Compound & Space group & Case & Functional & Remark & Result & lab value \\
\hline
CuPt-ordered AlAs$_{2}$Ga & - & uniaxial [1$\bar{1}$00] strain of -1.5% & GFN1-xTB (tight binding) & without LO-TO splitting & highest Γ-point phonon frequency 329 1/cm & - \\
O$_{8}$Si$_{3}$Sn & P3m1, #156 & - & PBE & - & average electron effective mass 0.77 mₑ & - \\
SSeW & P3m1, #156 & - & HSE06@PBE & - & theoretical VBM–CBM gap 0.93 eV & SSeW (P3m1): optical gap 1.84 eV (film, 1 layer, photoluminescence band centre) \\
Hf$_{2}$NbZr & Pmm2, #25 & - & PBEsol & - & density of electronic states g(E) within roughly 0.2 eV on either side of the Fermi level 1.209 states/eV per atom; Fermi-surface average of v$_{F}$ 3.048 10⁵ m/s & - \\
P$_{2}$TiV & Imm2, #44 & (010) in-plane biaxial strain of +1.6% & r2SCAN & - & density of electronic states g(E) within roughly 0.2 eV on either side of the Fermi level 0.529 states/eV per atom; Fermi-surface average of v$_{F}$ 2.145 10⁵ m/s; spin polarization P close to the Fermi level -32.91 %; maximum atom-resolved spin moment 0.639 μB; strain-induced change in total energy 5.527 meV/atom; direction-averaged in-plane stress σ$_{ip}$ (positive for tension) 3.887 GPa & - \\
Sb$_{4}$SeTe$_{5}$ & R$\bar{3}$m, #166 & (001) in-plane biaxial strain of -1.5% & PBE+D3(BJ) & - & a 4.169 Å; lattice constant c 60.03 Å; ρ 6.640 g/cm^3; mean nearest-neighbour distance 2.998 Å; minimum first-shell distance around Te 2.981 Å; largest Te–ligand distance in the first coordination shell 3.133 Å & - \\
A15 HgZr$_{3}$ & - & - & PBEsol & - & E$_{form}$ -0.27 eV atom⁻¹ & - \\
pyrargyrite (silver thioantimonite) & R3c, #161 & pressurized to 1.5 GPa & PBE & - & dilatation ΔV/V -5.714 % & - \\
S$_{4}$Se$_{2}$W$_{3}$ & - & ultrathin sheet & PBEsol & doubtful & conduction band minimum below the vacuum level 3.56 eV & - \\
In4AlGaSe6 & - & sheet & PBEsol & doubtful & valence band maximum below the vacuum level 5.98 eV & - \\
CoOPtSe & R3m, #160 & - & vdW-DF-C09 & - & atomic volume 13.7 A^3/atom & - \\
MnPtNi2 & Pmm2 & - & PBEsol & - & density of electronic states g(E) within roughly 0.2 eV on either side of the Fermi level 1.093 states/eV per atom; Fermi-surface average of v$_{F}$ 2.358 10⁵ m/s; spin polarization P close to the Fermi level -10.84 %; maximum atom-resolved spin moment 3.433 μB & - \\